Calculated properties

1. C$_{4}$H$_{4}$GaI$_{3}$N$_{2}$ (P$\bar{1}$): rVV10 V/N 19.1 A^3/atom [expt.: volume 19.56 Å³/atom (123 K, diffraction)]
2. HfS$_{3}$ (P2$_{1}$/m), -0.5% uniaxial strain along [010]: r²SCAN+D3(BJ) V/N 20.2 A^3/atom
3. Sc$_{3}$UCo$_{6}$Ge$_{2}$ (P3m1), +2% biaxial strain in the (0001) plane: PBEsol+SOC electronic density of states near the Fermi level (within about 0.4 eV) 1.060 states/eV per atom, strain-induced change in total energy 9.513 meV atom⁻¹, average of the two in-plane principal stresses (tension taken as positive) 5.354 GPa
4. Hf$_{2}$SnSe$_{6}$ (P$\bar{3}$1m): LDA calculated bandgap energy 0.00 eV